First-principles data

At the r2SCAN0 level, BiTeF (P3m1) (+0.8% strain applied along the [11-20] axis) shows a computed smallest valence-to-conduction band gap at the same k-point of 2.466 eV.
According to DFT (r2SCAN), CsHBrI (Pm) has a computed smallest valence-to-conduction band gap at the same k-point of 4.592 eV.
According to hybrid DFT (HSE06), In3GaAlSb5 (R3m) (remark: doubtful) has a computed smallest valence-to-conduction band gap at the same k-point of 0.252 eV.
According to DFT (r2SCAN), Ag2HgGeS4 (I-4) has a computed smallest valence-to-conduction band gap at the same k-point of 0.860 eV.
At the BLYP level, cubic double perovskite Ba2ZnWO6 (+2.4% equibiaxial strain in (110)) shows a computed smallest valence-to-conduction band gap at the same k-point of 2.785 eV.
At the M11 level, LiO (P-62m) (external pressure of 6 GPa) shows a computed smallest valence-to-conduction band gap at the same k-point of 11.16 eV. In the lab, LiO (P63/mmc) at ambient pressure shows an optical gap of 3.0 eV (powder, 295 K, UV/Vis diffuse reflectance).
According to DFT (PBEsol), Sr2OTe (P4/nmm) has a computed smallest valence-to-conduction band gap at the same k-point of 1.831 eV.
According to PBEsol+D3(BJ), GaAlB2P4 (Amm2) (-3% biaxial strain in the (001) plane) (remark: doubtful: the gap is so narrow that the bands may be crossed or inverted) has a computed smallest valence-to-conduction band gap at the same k-point of 0.538 eV.
According to DD-RSH-CAM, ZnGaAsS (R3m) (+2.25% equibiaxial strain in (0001)) has a computed smallest valence-to-conduction band gap at the same k-point of 1.925 eV.
According to HISS, LaHS2 (P21/m) (uniaxially strained by -3% along [100], zero transverse strain) has a computed smallest valence-to-conduction band gap at the same k-point of 3.668 eV, an E_strained − E_unstrained of 5.995 meV per atom and a uniaxial stress (+ tensile, − compressive) of -2.942 GPa.
According to hybrid DFT (HSE06), Cd3STe2 (P3m1) has a computed smallest valence-to-conduction band gap at the same k-point of 0.991 eV.
According to PBE0, ScGaAl2N4 (Cmmm) (+2.4% strain applied along the [100] axis) has a computed smallest valence-to-conduction band gap at the same k-point of 4.141 eV.